DFT results

Crystal & Space group & Case & Theory & Remark & Result & expt. \\
\hline
zinc-blende Si$_{0.5}$Ge$_{0.5}$ & - & - & PBEsol & - & total-energy difference E − E_Cm 5.83 meV per atom & - \\
ordered RuGe$_{0.25}$Si$_{0.75}$ & R3, rhombohedral & - & LDA & - & E$_{form}$ -0.58 eV per atom & - \\
CuPt-ordered InGaSb2 & R3m & at 1.5 GPa & BLYP & - & calculated band gap E$_{g}$ 0.00 eV & Ga0.5In0.5Sb (alloy, F-43m) at ambient pressure: band gap = 0.43 eV \\
HfPtSi & Pnma, orthorhombic & - & PET-OMat-S+D3(BJ) (machine-learned potential) & - & volume per atom 15.7 Å^3/atom & volume = 15.91 Å³/atom (diffraction) \\
CuAl$_{2}$B$_{6}$ & C2/m, monoclinic & - & MACE-MPA-0 (machine-learned potential) & without LO-TO splitting & highest Γ-point phonon frequency 622 cm⁻¹ & - \\
ordered Zr$_{0.25}$Hf$_{0.75}$O$_{2}$ & Cm, monoclinic & - & PBE & doubtful: the result may have an error that comes from the set-up or the analysis & d$_{avg}$ (Hf site to first-shell neighbours) 2.073 angstrom & - \\
TiVZn$_{6}$ & P4/mmm, tetragonal & under uniaxial strain of +1.5% in the [110] direction, other dimensions fixed & r2SCAN & - & electronic density of states near the Fermi level (within about 0.2 eV) 0.608 states/eV per atom; total energy per atom referenced to zero strain 2.038 meV per atom; tension-positive uniaxial stress 3.076 GPa & - \\
rock-salt InN & Fm-3m & on the lattice of HfN & PBE & doubtful & bulk modulus K 265 GPa & unstrained InN (Fm-3m): bulk modulus = 170 GPa \\
TaW$_{7}$ & P2/m, monoclinic & - & EAM (force field) & without LO-TO splitting & highest Γ-point phonon frequency 232 cm⁻¹ & - \\
HfWO$_{4}$ & Cmmm, orthorhombic & - & r2SCAN & - & lattice parameter a 6.764 angstrom; lattice parameter b 6.931 angstrom; c-axis lattice parameter 3.051 angstrom; theoretical density 9.900 g/cm3; nearest-neighbor distance averaged over all atoms 2.031 angstrom; min. W–1NN distance 2.005 angstrom & - \\
Ru$_{2}$Cu$_{3}$Al$_{3}$ & P$\bar{6}$m2, hexagonal & - & MACE-MPA-0 (machine-learned potential) & - & volume per atom 14.6 Å^3/atom & - \\
ordered Sn$_{0.25}$Si$_{0.75}$O$_{2}$ & C2, monoclinic & external pressure of 9 GPa & PBEsol & - & longest Si–neighbour distance in the first coordination sphere 1.644 angstrom; volume change -27.95 % & - \\
4H-Ag & P63/mmc & - & WC & - & electronic density of states near the Fermi level (within about 0.2 eV) 0.269 states/eV per atom; mean carrier speed at the Fermi energy 13.81 10⁵ m/s; shear modulus (VRH average) 31.26 GPa; Young's modulus (Voigt–Reuss–Hill average) 85.97 GPa; stiffness matrix element C11 155.3 GPa; stiffness matrix element C12 107.1 GPa & Ag (Fm-3m): shear modulus = 30.3 GPa (293 K, isotropic aggregate); Ag (fcc, Fm-3m): Young's modulus = 79 GPa \\
CsS$_{2}$O$_{6}$ & R$\bar{3}$m, rhombohedral & - & r²SCAN+D4 & - & directional harmonic mean hole mass ⟨1/m$_{h}$*⟩⁻¹ 0.817 m₀; shear modulus (VRH average) 94.03 GPa; Young's modulus (Voigt–Reuss–Hill average) 233.5 GPa; stiffness matrix element C11 292.7 GPa; stiffness matrix element C12 61.30 GPa & - \\
NiAs$_{2}$O$_{6}$ & P$\bar{3}$1m, trigonal & - & RPBE & - & E$_{form}$ -0.85 eV per atom & - \\
h-BN & P6$_{3}$/mmc, hexagonal & (0001) in-plane biaxial strain of +1.2% & r2SCAN & doubtful & directional harmonic mean hole mass ⟨1/m$_{h}$*⟩⁻¹ 0.996 m₀ & - \\
Pt$_{2}$BC$_{2}$ & I4/mmm, tetragonal & - & PBEsol & doubtful & nearest-neighbor distance averaged over all atoms 1.727 angstrom; c-axis lattice parameter 10.02 angstrom & - \\
TaSe2 & - & sheet, -2% biaxial strain in its plane & PBE & - & lowest optical phonon frequency at Γ (imaginary shown as negative) 129.3 cm⁻¹ & - \\
MoSSe & P-6m2 & - & LDA & - & directional harmonic mean hole mass ⟨1/m$_{h}$*⟩⁻¹ 0.810 m₀ & - \\
Ge2SnN4 & Pm & - & HSE06@PBE & - & calculated band gap E$_{g}$ 2.38 eV & - \\
Cu$_{2}$CrF$_{6}$ & P4$_{2}$/mnm, tetragonal & - & PBE+U & - & E$_{form}$ -2.25 eV per atom & - \\
WSSe & P$\bar{6}$m2, hexagonal & (0001) in-plane biaxial strain of -1% & PBE+D3(BJ) & doubtful & ε$_{∞}$ (isotropic average) 12.54; polarization-averaged long-wavelength refractive index 3.541 & - \\
Rb3Cl2I & P-6m2 & - & PBE & - & electron effective mass m* 0.40 m₀ & - \\
Li10LaBa & Pmmm & - & PBEsol & - & theoretical density 1.839 g/cm3; nearest-neighbor distance averaged over all atoms 2.943 angstrom; lattice parameter a 4.907 angstrom; lattice parameter b 7.565 angstrom; c-axis lattice parameter 8.406 angstrom; d$_{avg}$ (Li site to first-shell neighbours) 3.179 angstrom & - \\
RbLiNb$_{2}$S$_{6}$ & R32, rhombohedral & - & vdW-DF-C09 & doubtful: it includes the strain energy of another functional's geometry & E$_{form}$ -1.17 eV per atom & - \\
ordered SnS$_{1.5}$Se$_{0.5}$ & P3m1, trigonal & external pressure of 1.5 GPa & LDA & doubtful & electronic density of states near the Fermi level (within about 0.2 eV) 0.281 states/eV per atom & - \\
InCuSc2O4 & P-6m2 & - & r2SCAN & - & E$_{form}$ -2.66 eV per atom & - \\
VOCl & Pmmn & -2.4% biaxial strain in the (001) plane, other dimensions held & LDA & - & total magnetic moment per atom 0.67 μ_B/atom & - \\
β-TaNO & - & uniaxial [001] strain of -3.6% & r2SCAN & - & longest Ta–neighbour distance in the first coordination sphere 2.147 angstrom; mean transverse normal strain 0.854 % & - \\
CdHgS2 & P3m1 & +2% uniaxial strain along [0001] & PBE & - & volume per atom 26.7 Å^3/atom & - \\
ScCuOTe & Pmm2 & +3% biaxial strain in the (001) plane, other dimensions held & SevenNet-l3i5 (machine-learned potential) & without LO-TO splitting & highest Γ-point phonon frequency 250 cm⁻¹ & - \\
Sr$_{3}$Cr$_{2}$O$_{5}$F$_{2}$ & I4/mmm, tetragonal & - & r2SCAN & - & total magnetic moment per atom 0.00 μ_B/atom & - \\